* rhombohedral Ru2CoNi2Al3 (R3m, No. 160): DFT-HSE06 theoretical band gap E_g 0.00 eV
* rhombohedral CsCuF6 (R-3, No. 148): DD-RSH-CAM (remark: doubtful: the cell may not be fully relaxed) theoretical band gap E_g 6.09 eV
* triclinic C8H5ClN4 (P-1, No. 2): DSH+SOC theoretical band gap E_g 5.25 eV
* hexagonal HfCuIn (P-62m, No. 189), +1.5% isotropic strain within the (0001) plane: DFT-PBEsol theoretical band gap E_g 0.00 eV
* orthorhombic zirconium pentatelluride (Cmcm, No. 63), shear strain of +0.75% between the [001] and [010] directions: SCAN+rVV10 theoretical band gap E_g 0.00 eV [experimental value: unstrained ZrTe5 (orthorhombic Cmcm): band gap = 0.01 eV (single crystal, 2 K, magneto-optical transmission)]
* cubic CmPt2 (Fd-3m, No. 227), uniaxial strain ∥ [111]: +1%, transverse dimensions constant: DFT-HSE06 theoretical band gap E_g 0.00 eV
* rhombohedral zinc cyanamide (R-3m, No. 166): LDA+U theoretical band gap E_g 2.14 eV [experimental value: ZnCN2 (I-42d): band gap = 4.32 eV (indirect gap)]
* orthorhombic TiNbMo14 (Cmmm, No. 65), uniaxial strain ∥ [001]: +3%, transverse dimensions constant: DFT-r2SCAN theoretical band gap E_g 0.00 eV
* VTa2SiC4 (R3m): DFT-r2SCAN theoretical band gap E_g 0.00 eV
* trigonal Pb3Hg5S7Se (P3m1, No. 156): DFT-HSE06 theoretical band gap E_g 0.62 eV
* Sr2ZrTiO6 (P4/mmm), on the lattice of Ba2ZrTiO6: GW (G0W0@r2SCAN) theoretical band gap E_g 3.43 eV
* cubic cesium hexafluoroplatinate(IV) (Fm-3m, No. 225): DFT-r2SCAN theoretical band gap E_g 3.33 eV
* Cd4Te2SSe (Cm): GW (G0W0@HSE06) theoretical band gap E_g 1.59 eV
* tetragonal tungsten digermanide (I4/mmm, No. 139), +3.6% isotropic strain within the (001) plane: DFT-PBEsol theoretical band gap E_g 0.00 eV
* monoclinic CaSnCl4 (C2/m, No. 12), +2.4% isotropic strain within the (100) plane: DFT-HSE06 theoretical band gap E_g 3.79 eV
* GaAl4P2As3 (R3m), +5.4% shear strain between [11-20] and [0001]: DFT-HSE06 theoretical band gap E_g 1.75 eV